First-principles data

We ran mBEEF on TaIrGe in P-6m2 and found that its formation energy is -0.56 eV per atom.
We ran vdW-DF on MgYSn2 in P4/mmm and found that its volume is 26.3 Å³ per atom.
When AuSb2 in Pnnm is calculated with DFT (PBEsol), the volume is 25.9 Å³ per atom. Measurements on AuSb2 (Fm-3m) find a volume of 24.57 Å³/atom (diffraction).
When AlBP2 in P-4m2 is calculated with PET-MAD-S 1.6 (machine-learned potential), the volume is 15.8 Å³ per atom.
We ran DFT (PBEsol) on ordered Mg0.5Cd0.5O in R3m (at 8 GPa) and found that its volume is 13.1 Å³ per atom.
We ran PBEsol+DMFT on CuAlO2 in C2/m and found that its largest lasting moment of a d shell in the paramagnet is 0.000 μB and its largest instantaneous moment of a d shell is 0.363 μB.
When TeAsI in P3m1 is calculated with DFT-LDA, the formation energy is -0.33 eV per atom.
We ran DFT (PBEsol) on CsLaTe2 in R3m (ε_[11-20] = -1.2%, uniaxial) and found that its energy relative to the unstrained cell is 0.702 meV/atom and its uniaxial stress, positive in tension is -0.385 GPa.